DFT results

We ran r2SCAN on PuH2CP2O6 (space group C2/m, No. 12) and found that its volume per atom is 11.7 Å³ per atom. Experimentally, it has a volume of 12.05 Å³/atom (100 K, diffraction).
When NaLiPd2F6 (space group R3) is calculated with r2SCAN, the volume per atom is 12.7 Å³ per atom.
When normal spinel Mg2SnO4 (space group Fd-3m) is calculated with r2SCAN, the volume per atom is 11.2 Å³ per atom.
We ran r2SCAN on YTa2Pd9 (space group P4/mmm, No. 123) and found that its volume per atom is 15.8 Å³ per atom.
When CsRbMgPb (space group Ama2, No. 40) is calculated with r2SCAN, the volume per atom is 46.8 Å³ per atom.
When La2Au4AlGe3 (space group P-4m2, No. 115) is calculated with r2SCAN, the volume per atom is 20.9 Å³ per atom.
We ran r²SCAN+U on InCr2F6 (space group C2, No. 5) and found that its volume per atom is 16.6 Å³ per atom.
When NbMoTe4 (space group C2/m, No. 12) is calculated with r²SCAN+rVV10, the volume per atom is 27.0 Å³ per atom.
We ran r2SCAN on Sr3Cu4As4 (space group P-3m1, No. 164) and found that its volume per atom is 21.6 Å³ per atom.
We ran r2SCAN on Ba3Ti4Nb4O21 (space group C2/c, No. 15) and found that its volume per atom is 13.1 Å³ per atom.
We ran r2SCAN on ScTi2Rh3 (space group P4/mmm, No. 123) and found that its volume per atom is 15.4 Å³ per atom.
We ran r2SCAN on Sc6Ir5 (space group Immm, No. 71) and found that its volume per atom is 17.8 Å³ per atom.
We ran r2SCAN on Y10RuAg3 (space group P63/mmc, No. 194) and found that its volume per atom is 27.1 Å³ per atom.
We ran r²SCAN+rVV10 on Cs2CdSnSe4 (space group I-42m, No. 121) and found that its volume per atom is 32.8 Å³ per atom.
We ran r2SCAN on Ca4HfTa3N8 (space group R-3m) and found that its volume per atom is 12.2 Å³ per atom.
When La2Cu2Al (space group Immm, No. 71) is calculated with r2SCAN, the volume per atom is 22.5 Å³ per atom.
When ScPd2Zn (space group P4/mmm, No. 123) is calculated with r2SCAN, the volume per atom is 15.8 Å³ per atom.
When Se (space group Cc, No. 9) is calculated with r²SCAN+rVV10, the volume per atom is 29.3 Å³ per atom. Measurements on Se (P21/c) find a volume of 30.13 Å³/atom (diffraction).
When LaYCo4 (space group Pmmm) is calculated with r2SCAN, the volume per atom is 18.7 Å³ per atom.
We ran r2SCAN on LiHfCoSn (space group F-43m) and found that its volume per atom is 15.1 Å³ per atom.
When Ta6MnRu5 (space group Immm, No. 71) is calculated with r2SCAN, the volume per atom is 15.5 Å³ per atom.
When Ca8As5P (space group I-4) is calculated with r²SCAN+rVV10, the volume per atom is 24.8 Å³ per atom.
When Fe10Si (space group C2/m) is calculated with r2SCAN, the volume per atom is 11.5 Å³ per atom.
When Fr3TlCl4 (space group P2/c, No. 13) is calculated with r²SCAN+rVV10, the volume per atom is 40.9 Å³ per atom.
We ran r2SCAN on Ba2Pd3PtIn4 (space group P-4m2, No. 115) and found that its volume per atom is 24.7 Å³ per atom.
We ran r²SCAN+rVV10 on CsAgPdBr6 (space group P312, No. 149) and found that its volume per atom is 36.5 Å³ per atom.
We ran r2SCAN on BaFePu2N4 (space group Cmcm, No. 63) and found that its volume per atom is 15.6 Å³ per atom.
When Rh2AuGe4 (space group R-3m, No. 166) is calculated with r2SCAN, the volume per atom is 17.3 Å³ per atom.
When Ra2AmNbO6 (space group Fm-3m, No. 225) is calculated with r2SCAN, the volume per atom is 16.2 Å³ per atom.
When Sc2AgAu (space group P4/mmm, No. 123) is calculated with r2SCAN, the volume per atom is 19.6 Å³ per atom.
When SiSb2 (space group Pbam) is calculated with r²SCAN+rVV10, the volume per atom is 29.5 Å³ per atom.
We ran r2SCAN on ScZn11 (space group I41/amd, No. 141) and found that its volume per atom is 14.9 Å³ per atom.